{"compound": "monoclinic magnesium tungstate", "system": "Te substitutional on W, sublattice concentration 1/4", "method": "DFT-PBEsol", "calculated largest gap near EF [eV]": 2.932, "calculated HOMO-LUMO gap [eV]": 2.932, "expt.": "MgWO4 (P2/c): optical gap 4.17 eV (at an unstated temperature, by ultraviolet–visible spectroscopy, on a sample made by solid-state reaction)"}
{"compound": "Ni₄Cu₃(100) slab", "space_group": "I4/mmm", "system": "film 3.7 angstroms in thickness", "method": "DFT (r2SCAN)", "work function φ [eV]": 4.43}
{"compound": "A15 Mo3Al", "space_group": "Pm-3n", "system": "Pd substituting for Al, 1 in 8", "method": "rMS-RPBEl", "remark": "doubtful: it includes the strain energy of another functional's geometry", "ΔE_sub [eV]": 1.35}
{"compound": "InSnSb", "space_group": "P3m1", "system": "(11-20) surface, 6.4 Å film", "method": "hybrid DFT (HSE06)", "remark": "doubtful: it includes the strain energy of another functional's geometry", "surface formation energy [J/m^2]": 0.31}
{"compound": "ordered LaNi₂In₀.₅Ga₁.₅", "space_group": "P-4m2", "system": "neutral antisite Ga on the Ni sublattice (site 2 of 3), 30 atoms/cell", "method": "DFT (r2SCAN)", "density of states N(E) averaged over approximately EF ± 0.4 eV [states/eV per atom]": 0.689}
{"compound": "NaLi2LaP2", "space_group": "P-3m1", "system": "(10-10) surface, 11.1 Å film", "method": "hybrid DFT (HSE06)", "calculated band gap [eV]": 1.20}
{"compound": "Hf₃ZrNi₄Ga₂BiSb", "space_group": "C2", "method": "hybrid DFT (HSE06)", "average nearest-neighbor distance around Sb (CN = 4) [Å]": 2.579, "average nearest-neighbor distance around Bi (CN = 4) [Å]": 2.625}
{"compound": "MgTaRh₂(110) slab", "space_group": "P4/mmm", "system": "film 8.6 angstroms in thickness", "method": "HSEsol+SOC", "work function φ [eV]": 4.61}
{"compound": "rocksalt zinc oxide", "space_group": "Fm-3m", "system": "neutral vacant Zn site, 32 atoms/cell", "method": "DFT (r2SCAN)", "mean outward displacement of first-shell atoms from the defect site [Å]": 0.158, "largest atomic shift in the host crystal [Å]": 0.158}
{"compound": "Ba₂Pt₆GaGe", "space_group": "R-3m", "method": "HISS", "density of states N(E) averaged over approximately EF ± 0.4 eV [states/eV per atom]": 0.313}
{"compound": "Sr2CuGa", "space_group": "R3m", "system": "(11-20) surface, 6.5 Å film", "method": "HISS", "calculated band gap [eV]": 0.00}
{"compound": "TiNi2Te3", "space_group": "P21/m", "system": "neutral Ti-on-Te antisite (next to 2 Ni and 2 Ti), 24-atom cell", "method": "r2SCAN+rVV10", "mean outward displacement of first-shell atoms from the defect site [Å]": -0.051, "largest atomic shift in the host crystal [Å]": 0.534}
{"compound": "HfV₃C₄", "space_group": "R-3m", "method": "MS-PBEl", "density of states N(E) averaged over approximately EF ± 0.4 eV [states/eV per atom]": 0.448}
{"compound": "Ni₃CuAl₂", "space_group": "P4/mmm", "method": "PET-OMat-S (machine-learned potential)", "wavenumber of the lowest-lying optical phonon at the Brillouin zone centre (negative if imaginary) [cm^-1]": 143.1}
{"compound": "MoCoGe(001) slab", "space_group": "Pnma", "system": "film 3.5 angstroms in thickness", "method": "DFT-PBEsol", "remark": "doubtful", "density of states N(E) averaged over approximately EF ± 0.2 eV [states/eV per atom]": 0.833}
{"compound": "Se2S", "space_group": "P1", "system": "neutral Se vacancy (site 2 of 4), 36-atom cell", "method": "HSE06+D3(BJ)", "calculated largest gap near EF [eV]": 2.067, "calculated HOMO-LUMO gap [eV]": 2.067}